{"compound": "cesium tin lead bromide (Cs4SnPb3Br12)", "space_group": "Im-3m", "method": "r2SCAN", "computed smallest direct gap [eV]": 1.615}
{"compound": "PbSnPBi", "space_group": "R3m", "method": "PBE", "density [g/cm³]": 6.766, "mean distance to the nearest neighbour [Å]": 2.804, "lattice constant a [Å]": 4.878, "lattice constant c [Å]": 20.22, "mean distance from the Bi site to its 4 nearest neighbours [Å]": 3.046}
{"compound": "R-niobium pentoxide", "system": "under biaxial strain of +2% in the (001) plane, other dimensions fixed", "method": "SevenNet-0 (machine-learned potential)", "energy relative to the unstrained cell [meV/atom]": 13.89, "mean in-plane stress, positive in tension [GPa]": 7.361}
{"compound": "yttrium gallium nitride (YGaN2)", "space_group": "P3m1", "method": "PBE", "mean electron effective mass [m_e]": 0.19}
{"compound": "Al4P3As", "space_group": "Amm2", "system": "+1.2% uniaxial deformation along [010]", "method": "PBEsol", "remark": "doubtful", "mean electron effective mass [m_e]": 0.30}
{"compound": "cobalt nickel silicide (CoNi3Si4)", "space_group": "Pm", "system": "uniaxial [010] strain of +3%, laterally clamped", "method": "GFN1-xTB (tight binding)", "remark": "doubtful: it relaxed to a cell whose proportions differ from the given one's by over 8%", "energy relative to the unstrained cell [meV/atom]": 5.073, "uniaxial stress, positive in tension [GPa]": 3.882}
{"compound": "Al4Se3S", "space_group": "P3m1", "method": "PBE", "computed band gap [eV]": 1.2}
{"compound": "GaAlAsSb", "space_group": "R3m", "system": "+0.5% uniaxial deformation along [0001]", "method": "PBE", "energy relative to the unstrained cell [meV/atom]": 0.202, "uniaxial stress, positive in tension [GPa]": 0.517}
{"compound": "Hf2ZrNbO8", "space_group": "I-42m", "method": "MACE-MPA-0 (machine-learned potential)", "remark": "without LO-TO splitting", "highest zone-center phonon frequency [cm-1]": 652}
{"compound": "Co3Pt3Fe2 intermetallic", "space_group": "R3m", "method": "PBE", "formation energy [eV/atom]": 0.0}
{"compound": "Ga3As2Sb", "space_group": "P3m1", "method": "PBE", "remark": "without LO-TO splitting", "highest zone-center phonon frequency [cm-1]": 246}
{"compound": "Y2ScInN4", "space_group": "I4/mmm", "method": "r2SCAN", "energy relative to the I-4m2 order [meV/atom]": 3.999}
{"compound": "AlB3As4", "space_group": "Imm2", "system": "4.5 GPa", "method": "GFN1-xTB (tight binding)", "remark": "doubtful: the average over energy may be far from the value at the Fermi level itself, and can even change the other way", "density of states within about 0.4 eV of the Fermi level [states/eV per atom]": 0.148}
{"compound": "GaAl2Sb2As", "space_group": "Imm2", "system": "ε_biax = +1% in the (001) plane", "method": "CHGNet 0.3.0 (machine-learned potential)", "energy relative to the unstrained cell [meV/atom]": 0.453, "mean in-plane stress, positive in tension [GPa]": 0.250}
{"compound": "Al3Sb2As", "space_group": "P3m1", "method": "SevenNet-0 (machine-learned potential)", "shear modulus (Hill average) [GPa]": 20.67, "Young's modulus (Hill average) [GPa]": 54.92, "elastic constant C11 [GPa]": 81.23, "elastic constant C12 [GPa]": 38.29, "elastic constant C13 [GPa]": 37.14, "elastic constant C33 [GPa]": 93.14}
{"compound": "SnPb4S4Se", "space_group": "R3m", "method": "rev-vdW-DF2", "density [g/cm³]": 7.191, "mean distance to the nearest neighbour [Å]": 2.972, "lattice constant a [Å]": 4.225, "lattice constant c [Å]": 51.74}
{"compound": "SrTiO2", "space_group": "R3m", "system": "on the lattice of SrZrO2", "method": "vdW-DF-C09", "density of states within about 0.2 eV of the Fermi level [states/eV per atom]": 0.673, "mean Fermi velocity [10⁵ m/s]": 1.789}
{"compound": "PtAgCu3 intermetallic", "space_group": "R3m", "method": "PBE", "volume [Å³/atom]": 14}
{"compound": "PbS", "system": "sheet", "method": "PBE", "remark": "doubtful", "ionization energy [eV]": 6.9}
{"compound": "ScAu2", "space_group": "P6/mmm", "system": "at 3 GPa", "method": "vdW-DF-cx", "volume [Å³/atom]": 18}
{"compound": "PbSe (lead selenide)", "space_group": "Fm-3m", "system": "constrained to the PbS lattice", "method": "r2SCAN", "shear modulus (Hill average) [GPa]": 35.62, "Young's modulus (Hill average) [GPa]": 92.82, "elastic constant C11 [GPa]": 199.0, "elastic constant C12 [GPa]": 18.28, "elastic constant C44 [GPa]": 16.85, "experiment": "unstrained PbSe (Fm-3m): Young's modulus 65.2 GPa (300 K, ultrasonic pulse-echo), C12 19.3 GPa (300 K), C44 15.9 GPa (300 K); unstrained PbSe (clausthalite, Fm-3m): shear modulus 25.9 GPa; unstrained PbSe (rock salt, Fm-3m): C11 123.7 GPa (298 K)"}
{"compound": "Al2Cd intermetallic", "space_group": "I4/mmm", "method": "rev-vdW-DF2", "formation energy [eV/atom]": 0.1}
{"compound": "ZrTiO4", "space_group": "P2/c", "system": "+1.2% biaxial strain in the (001) plane", "method": "PBEsol", "energy relative to the unstrained cell [meV/atom]": 2.835, "mean in-plane stress, positive in tension [GPa]": 3.119}
{"compound": "Cr3Pt intermetallic", "space_group": "P63/mmc", "method": "TPSS", "density of states within about 0.2 eV of the Fermi level [states/eV per atom]": 1.034}